| formula | symmetry | system | functional | remark | result | experiment |
|---|---|---|---|---|---|---|
| CdHg₇S₅Se₃ | P3m1, No. 156 | - | DFT (PBEsol) | - | formation energy from the elements -0.23 eV atom⁻¹ | - |
| GaPdPtZn | P4mm, No. 99 | same cell size and shape as PtPdAgGa | PET-OMAD-S (machine-learned potential) | - | bulk modulus 122 GPa | - |
| As₂Ca₃Cu₃Sb | P6̄2m, No. 189 | - | DFT (PBEsol) | - | formation energy from the elements -0.72 eV atom⁻¹ | - |
| C₄HfW₂Zr | C2/m, No. 12 | - | BLYP | - | density of states within about 0.2 eV of the Fermi energy 0.311 states/eV per atom | - |
| Ge₂SSnTe₂ | P3̄m1, No. 164 | P = 3 GPa | r2SCAN meta-GGA | - | (V − V0)/V0 -4.918 % | - |
| BiNb₅ | Cmmm, No. 65 | - | PET-OMat-S (machine-learned potential) | - | volume 19.3 Å³ per atom | - |
| B₄Mo₃ | Immm, No. 71 | - | r²SCAN+rVV10 | - | density of states within about 0.2 eV of the Fermi energy 0.416 states/eV per atom | - |
| SSeTe₄Zn₆ | Cm, No. 8 | - | GW (G0W0 from r²SCAN) | - | calculated Eg (direct) 2.314 eV | - |
| IF5 | Cmc21 | +3% biaxial strain in the (001) plane, other dimensions held | HSE06+BSE | - | binding energy of the lowest zero-momentum exciton 3.107 eV; lowest dipole-allowed exciton energy 3.553 eV; n(589 nm) with excitonic effects 1.581 | - |
| Pt6SiSb | P4/mmm | - | DFT (PBEsol) | - | volume 15.5 Å³ per atom | - |
| V3Ru4Zn | R-3m | - | DFT (PBEsol) | - | wavenumber of the lowest-lying optical phonon at the Brillouin zone centre (negative if imaginary) 133.8 1/cm | - |
| Be₃Mg₄S₆Se | R3m, No. 160 | - | r2SCAN meta-GGA | - | volume 19.4 Å³ per atom | - |
| C13H16Ru | P-1 | at 4 GPa | r²SCAN0 | - | calculated energy gap 5.05 eV | - |
| Al₃Co₃MoTa | Pmm2, No. 25 | - | v2-sregTM | - | density of states within about 0.2 eV of the Fermi energy 0.651 states/eV per atom; degree of spin polarisation around EF -13.53 %; maximum atom-resolved spin moment 1.505 μ_B | - |
| CoGaHfRh | F4̄3m, No. 216 | applied [110]–[001] shear of +2.4% | DFT (PBEsol) | - | mean NN distance 2.615 Å; shortest Hf–neighbor distance in the first coordination shell 2.630 Å; distance from Hf to its farthest first-shell neighbor 2.675 Å | - |
| Fe₆Ge₃SiW₂ | I4mm, No. 107 | - | MACE-MPA-0 (machine-learned potential) | - | G_VRH 86.10 GPa; VRH Young's modulus 228.4 GPa; elastic stiffness c11 329.4 GPa; elastic stiffness c12 122.8 GPa; elastic stiffness c13 191.8 GPa; elastic stiffness c33 307.5 GPa | - |
| MoPtSe₆V | Cm, No. 8 | - | DFT-LDA | - | density of states within about 0.2 eV of the Fermi energy 0.312 states/eV per atom | - |
| CoV₃ | P6₃/mmc, No. 194 | - | r2SCAN meta-GGA | - | volume 12.6 Å³ per atom | - |
| brookite O₂Ti | Pbca, No. 61 | applied [010]–[001] shear of +4.5% | r2SCAN meta-GGA | - | mean NN distance 1.884 Å; shortest O–neighbor distance in the first coordination shell 1.867 Å; distance from O to its farthest first-shell neighbor 2.125 Å | - |
| Bi₂Cs₃K₂Rb | P3m1, No. 156 | - | PET-MAD-S 1.6 (machine-learned potential) | - | G_VRH 6.27 GPa; VRH Young's modulus 15.39 GPa; elastic stiffness c11 18.81 GPa; elastic stiffness c12 6.34 GPa; elastic stiffness c13 4.11 GPa; elastic stiffness c33 17.99 GPa | - |
| AlNb₆Ti | Amm2, No. 38 | - | MACE-MPA-0 (machine-learned potential) | without LO-TO splitting | ω_max(Γ) 257 1/cm | - |
| Cd2Zn2SeTe3 | Fmm2 | - | PET-OMAD-S (machine-learned potential) | - | bulk modulus 46 GPa | - |
| O₂STb₂ | I4/mmm, No. 139 | - | r2SCAN meta-GGA | - | volume 16.9 Å³ per atom | - |
| La2Pd4Al3Si | P-4m2 | +2.4% biaxial strain in the (100) plane, other dimensions held | DFT (PBEsol) | - | energy difference ΔE with respect to the unstrained lattice 16.19 meV atom⁻¹; average in-plane stress (tensile positive) 5.439 GPa | - |
| CdMg₃O₇Zn₃ | R3m, No. 160 | - | MACE-MPA-0 (machine-learned potential) | - | G_VRH 39.38 GPa; VRH Young's modulus 105.7 GPa; elastic stiffness c11 176.2 GPa; elastic stiffness c12 79.43 GPa; elastic stiffness c13 70.98 GPa; elastic stiffness c33 212.5 GPa | - |
| Ac₂BiK₂Li₄Sb₃ | Cm, No. 8 | - | SOGGA | - | volume 29.4 Å³ per atom | - |
| La2RhIn8 | P4/mmm | - | r2SCAN meta-GGA | - | density ρ 7.762 g/cm³; mean NN distance 3.081 Å; a-axis lattice constant 4.726 Å; lattice constant c 12.45 Å; mean Rh-site bond distance (CN = 8) 2.780 Å | a = 4.691, c = 12.3 Å (powder X-ray diffraction of In-flux-grown crystals) |
| BaLuO₈P₂ | P3̄m1, No. 164 | +2% (0001) biaxial strain, out-of-plane dimension fixed | HSE03+SOC | - | calculated energy gap 0.00 eV | - |
| AgAl₃Ni₂ | P3m1, No. 156 | - | r2SCAN meta-GGA | - | density of states within about 0.2 eV of the Fermi energy 0.411 states/eV per atom; G_VRH 48.88 GPa; VRH Young's modulus 130.2 GPa; elastic stiffness c11 193.9 GPa; elastic stiffness c12 111.5 GPa; elastic stiffness c13 72.00 GPa | - |
| F₃TlYb | Pm3̄m, No. 221 | - | HSE06 hybrid DFT | 4f levels left out | calculated energy gap 5.65 eV | - |
| MoN₄Ti₃ | R3̄m, No. 166 | +3% isotropic strain within the (0001) plane | r²SCAN-L | - | density of states within about 0.2 eV of the Fermi energy 0.528 states/eV per atom | - |
| Ru₂Se₆Sr | P3̄1m, No. 162 | - | AM05 | - | formation energy from the elements -0.47 eV atom⁻¹ | - |